Simulation summary

Task: estimate the HSE result for TaMo5 (Cmmm) (ε_biax = -1% in the (001) plane).
Answer: density of states within about 0.2 eV of the Fermi level 0.413 states/eV per atom, energy relative to the unstrained cell 4.344 meV/atom and mean in-plane stress, positive in tension -4.127 GPa

Task: estimate the PET-OMat-S (machine-learned potential) result for Sr3CdIn2 (P4/mmm).
Answer: formation energy -0.4 eV per atom

Task: estimate the r²SCAN result for W3Ru (Pm-3m).
Answer: calculated band gap 0.0 eV

Task: estimate the PBEsol+D3(BJ) result for Sr2Au2SSeF2 (P4mm).
Answer: calculated smallest direct gap 0.301 eV

Q: What does r²SCAN give for LaCoSi2 (Cmcm) (remark: without LO-TO splitting)?
A: The highest zone-center phonon is 386 cm⁻¹.

Q: What does GGA-PBEsol give for Cu3AsS4 (P-43m) ([110] axis strained by +2%, remaining dimensions unchanged)?
A: The lowest optical phonon at the zone centre (negative if imaginary) is 80.96 cm⁻¹.

Task: estimate the DFT-LDA result for Ta8Co2SiGe (P422).
Answer: volume 15 Å³ per atom

Task: estimate the bond-order (force field) result for Cd5Se3Te2 (R3m) ([0001] axis strained by +1.5%, remaining dimensions unchanged).
Answer: energy relative to the unstrained cell 1.626 meV/atom and uniaxial stress, positive in tension 1.100 GPa

Task: estimate the HSE12s result for ZrRhPtIn (I-4m2).
Answer: calculated band gap 0.0 eV

Q: What does HSE give for CsK2Br3 (Immm) (under 6 GPa pressure)?
A: The calculated smallest direct gap is 6.050 eV.

Task: estimate the GGA-PBEsol result for MgZnCdGe3As6 (P1).
Answer: formation energy -0.1 eV per atom

Task: estimate the r²SCAN result for Ti4IrCu (P4/mmm) (remark: without LO-TO splitting).
Answer: highest zone-center phonon 341 cm⁻¹

Q: What does GGA-PBEsol give for CoAuNi (I4mm)?
A: The bulk modulus is 201 GPa.

Q: What does r2SCAN+rVV10 give for Ge3S2Se2Te2 (P3m1) (on the lattice of Sn3S2Se2Te2)?
A: The density of states within about 0.2 eV of the Fermi level is 0.401 states/eV per atom.

Q: What does GGA-PBEsol give for Cd2Sn2As2BiSb (C2)?
A: The bulk modulus is 43 GPa.

Q: What does EAM (force field) give for W4CuAl3 (P3m1)?
A: The bulk modulus is 103 GPa.

Task: estimate the GGA-PBEsol result for PbSi5C6 (Pmm2).
Answer: transverse speed of sound in a polycrystal 5.500 km/s and elastic Debye temperature 802.8 K

Task: estimate the r2SCAN+D3(BJ) result for GeH4 (I-43m) (remark: doubtful: two programs disagree under rev-vdW-DF2).
Answer: calculated smallest direct gap 6.903 eV

Q: What does r²SCAN give for ZrIrCoAl (F-43m) (ε_biax = +1.2% in the (001) plane)?
A: The volume is 15 Å³ per atom.

Q: What does PBEsol+U give for CaIrSi3 (I4mm)?
A: The density of states within about 0.2 eV of the Fermi level is 0.378 states/eV per atom.

Task: estimate the rVV10 result for BiSb3Se6 (Pm).
Answer: density 6.071 g/cm³, mean distance to the nearest neighbour 2.863 Å, lattice constant a 7.207 Å, lattice constant b 4.153 Å, lattice constant c 9.874 Å and β of the conventional cell 104.1 °

Q: What does LDA (VWN) give for YIrAl2 (Cmcm)?
A: The density of states within about 0.2 eV of the Fermi level is 0.646 states/eV per atom.

Q: What does GGA-PBEsol give for Na2O (Fm-3m)?
A: The calculated smallest direct gap is 1.951 eV.

Task: estimate the HSE result for LaRhSiN (P4/nmm).
Answer: formation energy -1.4 eV per atom

Q: What does r2SCAN+SOC give for Mg6AlSn (Amm2)?
A: The volume is 22 Å³ per atom.

Q: What does GGA-PBEsol give for LiPd2Si (Fm-3m)?
A: The density of states within about 0.2 eV of the Fermi level is 0.422 states/eV per atom and the mean Fermi velocity is 7.560 10⁵ m/s.

Q: What does N12 give for MgCd4Hg3Se8 (P3m1)?
A: The volume is 29 Å³ per atom.

Q: What does HSE give for MgZn3S4 (Pmm2)?
A: The calculated band gap is 3.6 eV.
Experiment gives Zn0.75Mg0.25S (alloy, P63mc) a band gap of 3.95 eV (film, 300 K, optical transmission).

Q: What does PET-OMat-S (machine-learned potential) give for LaIrPt (P-6m2)?
A: The bulk modulus is 129 GPa.

Task: estimate the r²SCAN result for HfTa3Ga2N2 (P3m1).
Answer: volume 14 Å³ per atom

Task: estimate the r²SCAN result for Ti6PdPb (Pm-3).
Answer: density 7.264 g/cm³, mean distance to the nearest neighbour 2.577 Å, lattice constant a 5.159 Å and mean distance from the Pb site to its 12 nearest neighbours 2.908 Å

Task: estimate the r2SCAN+SOC result for WRu3Si4 (R3) (sheared by +1.5% between the [11-20] and [1-100] axes).
Answer: density of states within about 0.2 eV of the Fermi level 0.522 states/eV per atom, energy relative to the unstrained cell 1.150 meV/atom and shear stress 1.830 GPa